| Crystal | Space group | lab value | Method | Remark | Calculated E_gap [eV] |
|---|---|---|---|---|---|
| Rb2NaPuCl6 | P2_1/c, monoclinic | - | HSE | - | 3.7 |
| C14H13Cl2NO2S | P-1, triclinic | - | HSE | - | 4.5 |
| Zn2RhO4 | P4122 | - | HSE | - | 1.3 |
| MgCu4P2 | R-3m | - | HSE | - | 0.0 |
| K3O(NO2) | I4cm, tetragonal | - | r²SCAN | - | 0.3 |
| AgV2AsO8 | P-3m1, trigonal | - | HSE | - | 3.5 |
| Eu3Sb5O12 | I-43m, cubic | - | HSE | - | 2.3 |
| BaBiIO6 | P312, trigonal | - | HSE | - | 4.0 |
| Sr2NiBiN | P4/mmm, tetragonal | - | HSE | - | 0.0 |
| Ca2ZnBi2 | P2_1/c, monoclinic | - | HSE | - | 0.6 |
| CsCo2PdBr8 | R-3 | - | HSE | - | 1.0 |
| K2ThO3 | C2/m, monoclinic | - | HSE | - | 5.3 |
| KBiVBr6 | P-31c, trigonal | - | HSE | - | 3.1 |
| CsRbGa2Br8 | R-3 | - | HSE | - | 4.9 |
| RbAuCl4 | C2/c | optical gap = 2.37 eV (layered ABX4 type, monoclinic, powder absorption spectroscopy) | GW (G0W0@r2SCAN) | - | 4.3 |
| ZrPdGa | P-6m2, hexagonal | - | r²SCAN | - | 0.0 |
| Zn2(BO3)(OH)·H2O | P1 | - | HSE | - | 5.2 |
| BaNiScS3 | Cmcm, orthorhombic | - | HSE | - | 0.9 |
| K3Tl2RhO6 | C2/m, monoclinic | - | HSE | - | 1.8 |
| V2O5 | C2/m, monoclinic | V2O5 (orthorhombic layered (Pmmn)): optical gap = 2.3 eV (single crystal, 300 K, transmission EELS) | HSE | - | 3.3 |
| Na2AgUSe4 | P2/m, monoclinic | - | r2SCAN+rVV10 | - | 0.0 |
| Cs6VAs4 | P6_3mc, hexagonal | - | r2SCAN+rVV10 | - | 0.0 |
| CsLuZnS3 | Cmcm | - | HSE | - | 3.7 |
| CsW3Cl9 | P-3, trigonal | - | r2SCAN+U+rVV10 | - | 2.1 |
| HfOsBe4 | F-43m, cubic | - | HSE | - | 0.5 |
| Mg3(BO3)F3 | P6_3/m, hexagonal | - | HSE | - | 7.6 |
| TlH3F4 | R-3c, rhombohedral | - | HSE | - | 6.3 |
| Ca2CePaP4 | P2/m | - | HSE | - | 0.8 |
| CuCd2Cl6 | C2/m, monoclinic | - | HSE | - | 2.2 |
| Rb3Sc3PaTe8 | R-3m, rhombohedral | - | HSE | - | 1.6 |
| SmAuBi2 | P4/nmm, tetragonal | - | r2SCAN+rVV10 | 4f levels left out | 0.0 |
| CaLa3 | P4/mmm, tetragonal | - | r²SCAN | - | 0.0 |